First-principles data

Compound & Space group & Case & lab value & Theory & Remark & Result \\
\hline
AuCuSn2 & Pnnm & (001) surface, 8.6 Å film & - & PBE+D3 & doubtful & DOS near E$_F$ (about ±0.2 eV) 0.352 states/eV per atom \\
RbAuS & Cmcm & - & - & PBEsol & - & formation energy from the elements -0.74 eV/atom \\
InGa3Al4P6As2 & Pm & - & - & GFN1-xTB (tight binding) & - & shear modulus (VRH average) 31.36 GPa; Hill-averaged Young's modulus 81.57 GPa; Γ-point frequency of the computational cell's topmost phonon branch 397.4 cm^-1; mixing energy relative to Ga$_2$Al$_2$P$_3$As and In$_2$Al$_2$P$_3$As in the Pm structure -37.25 meV/atom \\
Pr (praseodymium) & P6$_3$/mmc & - & - & PBEsol & - & magnetic moment 2.04 μB/atom \\
In3PSb2 & Imm2 & (010) surface, 20.1 Å film & - & revPBE+D3(BJ) & - & valence band maximum below the vacuum level 4.44 eV \\
Re$_2$WO$_9$ & P$\bar{3}$m1 & - & - & MACE-MPA-0 (machine-learned potential) & - & shear modulus (VRH average) 114.5 GPa; Hill-averaged Young's modulus 291.6 GPa; Γ-point frequency of the computational cell's topmost phonon branch 979.6 cm^-1; mixing energy relative to ReO$_3$ and WO$_3$ in the Pm$\bar{3}$m structure 8.325 meV/atom; isotropic Poisson ratio (VRH) 0.274; v$_L$ (polycrystal) 7.250 km/s \\
MgPbSn$_2$O$_6$ & R3 & N$_{O}$ center (3-fold site), substituted fraction x = 1/18 & - & PBE & - & calculated largest E$_g$ near the Fermi energy 1.149 eV; calculated ε(lowest unoccupied) − ε(highest occupied) 0.188 eV \\
TaWTe$_4$ & P$\bar{6}$m2 & Sb$_{Te}$ center (next to 3 Ta), x_Sb = 25% & - & rev-vdW-DF2 & - & lattice parameter along the a axis 3.464 Å; unit-cell parameter c 15.15 Å; average distance from the impurity site to the 3 nearest atoms 2.977 Å; per-atom volume change ΔV/V$_0$ -0.890 % \\
Si$_4$Ge$_3$C & P$\bar{4}$3m & neutral V$_{Ge}$ center, 32-atom simulation cell & - & GFN1-xTB (tight binding) & - & DOS near E$_F$ (about ±0.4 eV) 0.302 states/eV per atom \\
fluorite-type nickel disilicide & - & (110) slab, d$_{slab}$ = 5.7 Å & - & PBE & - & calculated bandgap energy 0.00 eV \\
NiAs-type titanium(II) sulfide & - & - & volume 15.18 Å³/atom (diffraction) & MACE-MPA-0 (machine-learned potential) & - & V/N 14.8 Å³ per atom \\
CoNiCu$_2$ & Pmmm & (110) slab, d$_{slab}$ = 6.1 Å & - & PBEsol & - & surface energy γ 1.92 J m-2 \\
CdMnO2 & C2/m & - & - & LDA & - & highest spin moment of any atom 4.618 μ_B \\
Bi3SbSeTe5 & Cm & - & - & optB88-vdW & doubtful: it includes the strain energy of another functional's geometry & formation energy from the elements -0.21 eV/atom \\
Co$_3$Cu$_2$ & Immm & (001) slab, d$_{slab}$ = 6.3 Å & - & vdW-DF-cx & - & WF 4.31 eV \\
ZnTiIr$_2$ & Fm$\bar{3}$m & - & - & r²SCAN & - & DOS near E$_F$ (about ±0.4 eV) 0.118 states/eV per atom \\
ordered MgAl$_{0.5}$In$_{1.5}$S$_4$ & R$\bar{3}$m & - & - & PBE & - & K$_0$ 67 GPa \\
β-MoSi2 & P6222 & (0001) surface, 6.6 Å film & MoSi2 (I4/mmm): work function 4.73 eV & PW91 & - & WF 4.19 eV \\
ordered NiGe$_{0.5}$Si$_{0.5}$ & Pmc2$_1$ & - & - & RPBE & - & DOS near E$_F$ (about ±0.4 eV) 0.332 states/eV per atom \\
HfGe$_2$N$_4$ & R3m & - & - & SevenNet-l3i5 (machine-learned potential) & - & V/N 11.6 Å³ per atom \\
ordered W$_{0.5}$Mo$_{0.5}$S$_{0.25}$Se$_{1.75}$ & Pm & neutral V$_{Se}$ center (site 4 of 7), supercell size: 24 atoms, reference: pure elements & - & r2SCAN+rVV10 & doubtful: it includes the strain energy of another functional's geometry & ΔE$_f$ 3.22 eV \\
beta-trilithium phosphate & Pmn2$_1$ & - & Li3PO4 (γ, Pnma): band gap 8.0 eV (single crystal) & r²SCAN & - & calculated largest E$_g$ near the Fermi energy 6.578 eV; calculated ε(lowest unoccupied) − ε(highest occupied) 6.578 eV \\
α-NaFeO2-type SrHfN$_2$ & - & (11$\bar{2}$0) slab, d$_{slab}$ = 4.9 Å & - & HSE06@PBE & - & valence band maximum below the vacuum level 3.28 eV \\
Y$_3$TlZnP$_4$ & P$\bar{4}$3m & neutral V$_{Y}$ center, 36-atom simulation cell & - & PBE & - & avg. 1NN radial relaxation around the defect (+ outward, − inward) 0.243 Å; maximum host-atom displacement 0.253 Å \\
ordered GeS$_{0.5}$Te$_{0.5}$ & Cm & neutral V$_{Ge}$ center (site 2 of 2), -2% biaxial strain in the (100) plane (hexagonal {0001}), 36-atom supercell, referenced to the pure elements & - & r²SCAN & doubtful: it includes the strain energy of another functional's geometry & ΔE$_f$ 0.12 eV \\
Li2NbBiO6 & R-3 & - & - & MACE-MPA-0 (machine-learned potential) & - & formation energy from the elements -1.97 eV/atom \\
AlB$_3$N$_2$P$_2$ & Cm & (010) slab, d$_{slab}$ = 4.6 Å & - & r²SCAN & - & electron affinity 4.80 eV \\
ordered Si$_{0.5}$Ge$_{0.25}$Sn$_{0.25}$ & P$\bar{4}$m2 & neutral Sn$_{i}$ center, biaxially strained by +2% in the (001) plane, supercell of 32 atoms, pure-element chemical potentials & - & PBEsol & - & ΔE$_f$ 2.71 eV \\
ordered Cd$_{0.5}$Zn$_{0.5}$SnO$_3$ & R3 & neutral V$_{Zn}$ center, 40-atom simulation cell & - & PBEsol & - & net magnetic moment of the simulation cell (spin only) 2.001 μ_B; highest spin moment of any atom 0.132 μ_B \\
FeNiSi4 & R-3m & - & - & LDA & - & K$_0$ 192 GPa \\
VCrO$_2$Cl$_2$ & Pmm2 & - & - & LDA+U & without LO-TO splitting & highest-frequency Γ mode without LO–TO splitting 653 cm^-1 \\
ordered Nb$_{0.5}$Ta$_{0.5}$Co$_3$ & P4/mmm & - & - & PET-OMat-S (machine-learned potential) & - & V/N 12.1 Å³ per atom \\